Compound & Space group & System & Method & Remark & Result & experiment \\
\hline
Sr4Nb5O15 & C2/m & - & r²SCAN+rVV10 & - & shear modulus 104 GPa; Young's modulus (Y) 266 GPa & - \\
tetragonal AlZn$_{2}$CuSe$_{4}$ & I-42m, #121 & - & r²SCAN+rVV10 & - & crystal density 5.09 g/cc; energy relative to competing phases 0 meV per atom; energy of cohesion 3.54 eV atom⁻¹ & - \\
orthorhombic CdBaF$_{4}$ & Cmc2$_{1}$, #36 & - & r²SCAN+rVV10 & - & volume per atom 16.6 Å^3/atom & - \\
K2ZnTe2 & Ibam & - & DD-r²SCANH with spin-orbit coupling & - & calculated E$_{gap}$ 3.32 eV & band gap = 3.0 eV (powder, optical) \\
monoclinic SnHgAg$_{2}$Se$_{3}$S & Cm, #8 & (001) slab & r²SCAN+rVV10 & may be polar & surface energy per unit area 0.85 J/m² & - \\
CuZn2AlS4 & I-42m & - & Boltzmann equation in the hybrid HSE06 & - & proportion of lattice thermal conductivity due to interband phonon tunnelling at 300 K (Boltzmann transport, HSE06) 1.24 %; anisotropy factor κ$_{lat}$(max)/κ$_{lat}$(min) at T = 300 K from the BTE with the HSE06 hybrid functional 1.06; smallest eigenvalue of κ$_{lat}$ (HSE06, phonon BTE, T = 300 K) 10.86 W/(m·K); mean relative phonon linewidth at 300 K (HSE06) 2.6 %; mean phonon thermal conductivity at 300 K from Boltzmann transport with the HSE06 hybrid functional 11.08 W/(m·K) & - \\
monoclinic Al$_{2}$Y$_{2}$Ge$_{3}$ & C2/m, #12 & - & r²SCAN, for the best-conducting or the mean polarisation & above a zero of ε1 at 0.93 eV that is too damped to count & lowest plasmon energy for the most conductive or the average polarisation 15.41 eV & - \\
Ti2SnO6 & P42/mnm & - & r²SCAN+rVV10 & - & magnetization M 0.00 μ_B/atom & - \\